Calculated properties

According to r2SCAN+U+rVV10, C4H6K2MoO11 (#4) has a volume per atom of 12 Å3/atom. Experiment gives it a volume of 12.15 Å³/atom (296 K, diffraction).